We ran DFT-r2SCAN on the (0001) face of LuHfB4 (lutetium hafnium boride) [P6/mmm, No. 191] and found that its surface energy is 3.3 J/m². We ran DFT-r2SCAN on silicon phosphide (SiP) [P4_2/m, No. 84] and found that its volume is 21 Å³ per atom. When SiP (Cmc21) is measured, the volume is 20.64 Å³/atom (293 K, diffraction). We ran phonons at Γ and the response to a field (r2SCAN+rVV10) on HgP2 (mercury phosphide) [Pna2_1, No. 33] (temperature: 300, bands: hse06, carriers: holes, doping: 19) and found that its static permittivity, as AMSET was given it is 15.1 and its polar phonon's effective energy is 15 meV. When β-NaFeO2-type lithium gallium sulfide (gap: HSE06, wavelength: 193, period: 100, width: 30, height: 150) is calculated with an index that was given by hand (remark: with an index that was given by hand), the wire grid's extinction ratio at 193 nm is 62.0 dB, the wire grid's transmittance at 193 nm is 28 %, the film's refractive index n at 193 nm is 2.22 and the film's extinction coefficient k at 193 nm is 1.17. We ran r2SCAN+rVV10 on cobalt antimony sulfide (CoSbS) [Pca2_1, No. 29] and found that its volume is 16 Å³ per atom. In the lab, CoSbS (Pmn21) shows a volume of 17.15 Å³/atom (diffraction). We ran DFT-r2SCAN on Cs3Bi2V3O12 (cesium bismuth vanadium oxide) [C2/c, No. 15] and found that its energy of formation is -2.3 eV per atom. We ran DFT-r2SCAN on YMnGa [Pnma] and found that its bulk modulus is 73 GPa. When Hf4C3 (hafnium carbide) [C2/m, No. 12] (wavelength: 3000, thickness: 10) is calculated with r2SCAN, from the optical spectrum, the plasma energy of the free electrons is 3.92 eV. When IrPt3Cu2Au2As [Amm2] is calculated with r2SCAN+rVV10, the volume is 15 Å³ per atom. We ran r2SCAN+U on the (10-12) surface of CrHfSbO6 [P-31c] and found that its surface energy is 1.4 J/m². When the (114) surface of Cs2K3O [Immm] is calculated with DFT-PBEsol (remark: perhaps lowered by a distortion), the surface energy is 0.1 J/m². We ran DFT-r2SCAN on CdAg2GeTe4 [I-4, No. 82] (temperature: 300) and found that its lattice thermal conductivity along c at 300 K by the Boltzmann equation in r2SCAN is 1.12 W/(m K). We ran r2SCAN+rVV10 on BiLi2SbSe4 [R-3m, No. 166] and found that its volume is 23 Å³ per atom. When intermetallic RhIrIn2 [Fm-3m, No. 225] is calculated with Meep, on r2SCAN+rVV10, the contrast of the mask's dense lines is 98.9 % and the mask's difference in best focus between two pitches is 7.2 nm. We ran DFT-PBEsol on La3Bi2Te3 (lanthanum bismuth telluride) [P4/nmm, No. 129] and found that its net moment is 0.0 μB per atom. We ran r2SCAN+rVV10 on RaHfTe3 (radium hafnium telluride) [Pnma, No. 62] and found that its shear modulus is 24 GPa and its Young's modulus is 61 GPa. We ran DFT-HSE06 on Cs2WO3(SeO3) [Pnma] and found that its calculated band gap is 4.8 eV. We ran DFT-r2SCAN on VTi2Ni4Cu7O14 [C2/m, No. 12] and found that its energy of formation is -1.6 eV per atom. When BaAcN4 (barium actinium nitride) [C2/m, No. 12] is calculated with DFT-r2SCAN, the net moment is 0.0 μB per atom. We ran DFT-r2SCAN on intermetallic MgAl4 [I4/mmm, No. 139] and found that its net moment is 0.0 μB per atom. When intermetallic EuCuIn4 [Cmcm, No. 63] is calculated with DFT-r2SCAN, the volume is 23 Å³ per atom. Experiment gives it a volume of 23.38 Å³/atom (diffraction). When NbMoN (niobium molybdenum nitride) [P4/nmm, No. 129] is calculated with DFT-r2SCAN, the energy of formation is -0.9 eV per atom. When zinc silicate-III [Pnma, No. 62] is calculated with DFT-r2SCAN, the volume is 12 Å³ per atom. When Zn2SiO4 (R-3) is measured, the volume is 12.52 Å³/atom (diffraction). We ran DFT-r2SCAN on BaZn2N2 (barium zinc nitride) [I4_1/amd, No. 141] and found that its energy of formation is -0.4 eV per atom.